Calculated properties

CaLu2Ag2S5 in Cm by HSE → calculated band gap E_g 2.47 eV
Si5TeO12 in C2 by r²SCAN → mass density 2.72 g/cm3, atomisation energy per atom 5.96 eV atom⁻¹
MgB7 in Cmmm by GGA-PBE → modulus of elasticity in shear 134 GPa, tensile modulus 318 GPa
HoRh2Si2 in I4/mmm by r²SCAN → volume per atom 16.1 Å³/atom; vs experiment: volume = 15.94 Å³/atom (diffraction)